Calculated properties

SevenNet-l3i5+D3(BJ) (machine-learned potential) run on NaBiTi2O6 (space group P4mm), +1.5% biaxial strain in the (001) plane finished: atomic volume = 12.3 Å³ per atom
LDA run on WRu (space group No. 187) finished: atomic volume = 14.3 Å³ per atom
rigid-ion Morse (force field) run on Sr2TiSnO6 (space group No. 123), under 16 GPa pressure finished: atomic volume = 11.8 Å³ per atom
EAM (force field) run on Co5Ag6Cu (space group No. 156) finished: atomic volume = 14.4 Å³ per atom
r2SCAN run on kesterite Cu2ZnGeTe4, (001)-plane biaxial strain: +0.8% finished: atomic volume = 27.4 Å³ per atom
LDA run on HfZrAs3Se (space group No. 99), (110)-plane biaxial strain: +1% finished: atomic volume = 18.6 Å³ per atom
PBE run on SnPb2S3 (space group No. 71), (001)-plane biaxial strain: +3% finished: atomic volume = 27.6 Å³ per atom
PBEsol run on ordered In0.5Al1.5O3 (space group No. 146), (11-20)-plane biaxial strain: +1.5% finished: atomic volume = 9.7 Å³ per atom
r2SCAN+SOC run on ThSbTe (space group No. 129) finished: atomic volume = 30.3 Å³ per atom
r2SCAN+rVV10 run on PdCo3GeSi3 (space group No. 146) finished: atomic volume = 11.7 Å³ per atom
PET-OMat-S (machine-learned potential) run on Fe4Ni (space group No. 69) finished: atomic volume = 11.4 Å³ per atom
MACE-MPA-0 (machine-learned potential) run on Ga3ScO6 (space group No. 8), (001)-plane biaxial strain: -1.2% finished: atomic volume = 11.4 Å³ per atom
rev-vdW-DF2 run on TaPtS4 (space group C2/m) finished: atomic volume = 19.6 Å³ per atom
PET-MAD-S 1.6 (machine-learned potential) run on MoRu (space group No. 187) finished: atomic volume = 14.6 Å³ per atom
LDA run on Hg2Cd2SeSTe2 (space group Pmm2), +0.5% biaxial strain in the (001) plane finished: atomic volume = 29.7 Å³ per atom
PBEsol run on Ti2PbSnO6 (space group No. 25) finished: atomic volume = 19.3 Å³ per atom
CHGNet 0.3.0 (machine-learned potential) run on CsCl-type cobalt aluminide, (001)-plane biaxial strain: -1% finished: atomic volume = 11.5 Å³ per atom
PBE+D3(BJ) run on HfSnCl8 (space group P2) finished: atomic volume = 27.4 Å³ per atom
GFN1-xTB (tight binding) run on rock salt indium(III) nitride finished: atomic volume = 14.4 Å³ per atom; vs measured: InN (P63mc): volume 15.39 Å³/atom (diffraction)
r2SCAN+D3(BJ) run on selenium (Se) (space group No. 152), (0001)-plane biaxial strain: -1.5% (remark: doubtful: it relaxed to a cell whose proportions differ from the given one's by over 8%) finished: atomic volume = 26.3 Å³ per atom; vs measured: unstrained Se (P3221): volume 27.10 Å³/atom (diffraction)
LDA run on SiC (space group R-3m) finished: atomic volume = 10.7 Å³ per atom; vs measured: SiC (27-layer polytype, R3m): volume 10.34 Å³/atom (diffraction)
PET-MAD-S 1.6 (machine-learned potential) run on InGaSe3 (space group Cm) (remark: doubtful: it relaxed to a cell whose proportions differ from the given one's by over 8%) finished: atomic volume = 25.6 Å³ per atom
optB88-vdW run on NaCl-type cuprous chloride finished: atomic volume = 17.0 Å³ per atom; vs measured: CuCl (P63mc): volume 21.25 Å³/atom (diffraction)
r2SCAN+D3(BJ) run on tungsten telluride (WTe2) (space group No. 31), (001)-plane biaxial strain: -3.6% finished: atomic volume = 24.9 Å³ per atom